First-principles data

copper tin antimonide CuSnSb2 (I-42d) by DFT-PBEsol => average volume per atom 29.0 Å³/atom
SiO2 (I41/amd), relaxed from anatase by MACE-MPA-0+D3(BJ) (machine-learned potential) => average volume per atom 8.8 Å³/atom; vs experiment: SiO2 (P3221): volume 13.03 Å³/atom (diffraction)
intermetallic TiRuRhIn (F-43m) by DFT (r2SCAN) => average volume per atom 15.4 Å³/atom
Sb3Se4 (R-3m) by rev-vdW-DF2 => average volume per atom 27.1 Å³/atom
cesium beryllium arsenide Cs4BeAs2 (R-3m) by mBEEF => average volume per atom 44.7 Å³/atom
intermetallic Au6Sn5 (C2/c) by DFT (r2SCAN) => average volume per atom 22.6 Å³/atom
intermetallic Ti2TaW6 (C2/m) by HSE12 => average volume per atom 16.0 Å³/atom
yttrium lutetium nitride YLuN2 (P-3m1), (0001) biaxial strain, ε = -1.2% by WC => average volume per atom 13.5 Å³/atom
zinc gallium selenide ZnGa2Se4 (R3m) by r²SCAN+D3(BJ) => average volume per atom 23.0 Å³/atom
PS2 (C2/m) by HSE06+D3 => average volume per atom 21.4 Å³/atom
rubidium lead iodide RbPbI3 (R-3c) by DFT-PBEsol => average volume per atom 46.0 Å³/atom
intermetallic CoFe (Cmme) by DFT-PBEsol => average volume per atom 10.9 Å³/atom; vs experiment: CoFe (Pm-3m): volume 11.66 Å³/atom (diffraction)